Computed values

Hf2Ta4W6Si in R-3m by DFT (r2SCAN) -> average volume per atom 17 Å^3/atom
KAg4Fe3F14 in R-3m, rhombohedral by DFT (r2SCAN) -> ρ_calc 4.74 g/cm3, E_coh per atom 3.90 eV/atom
lanthanum oxide in Pnma, orthorhombic by DFT (r2SCAN) -> average volume per atom 16 Å^3/atom [expt.: La2O3 (Ia-3): volume = 18.62 Å³/atom (diffraction)]
Ba2MoN2 in Ibam by DFT (r2SCAN) -> average volume per atom 25 Å^3/atom
HfSi2N4 in R-3 by DFT (r2SCAN) -> ρ_calc 5.76 g/cm3, ΔE vs. competing phases 86 meV/atom, E_coh per atom 6.37 eV/atom
Mg4BAsSe4 in Pca2_1, orthorhombic, nonmagnetic calculation by r2SCAN+rVV10 -> ρ_calc 4.23 g/cm3, E_coh per atom 3.80 eV/atom
bismuth dioxide in C2/c, monoclinic by DFT (r2SCAN) -> ρ_calc 9.34 g/cm3, ΔE vs. competing phases -1 meV/atom, E_coh per atom 3.75 eV/atom
Ge2NbO6 in Pc, monoclinic by DFT (r2SCAN) -> net magnetization 0.0 μB/atom